Computed values

GGA-PBE run on Ta3W3C2N (space group P3, No. 143) finished: DOS near E_F (about ±0.2 eV) = 0.400 states/eV per atom
r²SCAN run on BaFe2PbO6 (space group P4/mmm), -2.4% biaxial strain in the (001) plane finished: DOS near E_F (about ±0.2 eV) = 0.187 states/eV per atom, near-E_F spin polarization = 13.44 %, largest atomic spin magnetic moment = 3.271 μB
rev-vdW-DF2 run on Ta3WC4 (space group R-3m, No. 166), +2% uniaxial deformation along [0001], cell otherwise fixed finished: DOS near E_F (about ±0.2 eV) = 0.349 states/eV per atom
rSCAN run on Sr2WReO6 (space group Fm-3m, No. 225) finished: DOS near E_F (about ±0.2 eV) = 0.322 states/eV per atom
RPBE run on ScTiN2 (space group Pmmn, No. 59), in the unit cell of ScInN2 finished: DOS near E_F (about ±0.2 eV) = 0.422 states/eV per atom
GGA-PBE run on HfTaC2 (space group P4/mmm, No. 123) finished: DOS near E_F (about ±0.2 eV) = 0.270 states/eV per atom, average Fermi velocity = 7.939 10⁵ m/s, isotropic shear modulus μ (Hill approximation) = 203.4 GPa, isotropic Young's modulus in the Voigt–Reuss–Hill (VRH) scheme = 490.9 GPa, single-crystal elastic constant C11 = 535.2 GPa, single-crystal elastic constant C12 = 176.1 GPa [lab value: HfTaC2 (alloy, Fm-3m): Young's modulus 523.8 GPa]
LDA run on Ir2Co3Ni (space group C2/m) finished: DOS near E_F (about ±0.2 eV) = 1.399 states/eV per atom, near-E_F spin polarization = -8.25 %, largest atomic spin magnetic moment = 1.391 μB
AM05 run on C49-TiSi2 finished: DOS near E_F (about ±0.2 eV) = 0.270 states/eV per atom
rev-vdW-DF2 run on Nb3VC4 (space group Pm-3m, No. 221) finished: DOS near E_F (about ±0.2 eV) = 0.474 states/eV per atom
GGA-PBEsol run on Ti2S3Se (space group P3m1, No. 156) finished: DOS near E_F (about ±0.2 eV) = 0.248 states/eV per atom
GGA-PBE run on MnP-type NiGe, +0.75% biaxial strain parallel to (001) finished: DOS near E_F (about ±0.2 eV) = 0.317 states/eV per atom, energy relative to the unstrained structure = 1.004 meV atom⁻¹, average in-plane normal stress (+ tensile, − compressive) = 1.583 GPa
r2SCAN+D4 run on Al2Se2Te (space group R3m, No. 160) finished: DOS near E_F (about ±0.2 eV) = 0.184 states/eV per atom
r²SCAN run on Co2Pd (space group P-3m1, No. 164), under uniaxial strain of +1.5% in the [0001] direction finished: DOS near E_F (about ±0.2 eV) = 0.842 states/eV per atom, average Fermi velocity = 3.793 10⁵ m/s, near-E_F spin polarization = -64.67 %, largest atomic spin magnetic moment = 1.992 μB
r²SCAN run on InBSb2 (space group R3m, No. 160), under 1 GPa pressure finished: DOS near E_F (about ±0.2 eV) = 0.151 states/eV per atom, average Fermi velocity = 4.354 10⁵ m/s
r²SCAN run on BiAlPAs (space group Pmm2, No. 25), in the unit cell of InAlPAs finished: DOS near E_F (about ±0.2 eV) = 0.165 states/eV per atom, average Fermi velocity = 6.318 10⁵ m/s
GGA-PBE run on VGe2Sb (space group R3m, No. 160), (0001)-plane biaxial strain: +1.6%, cell clamped out of plane finished: DOS near E_F (about ±0.2 eV) = 0.789 states/eV per atom, average Fermi velocity = 2.434 10⁵ m/s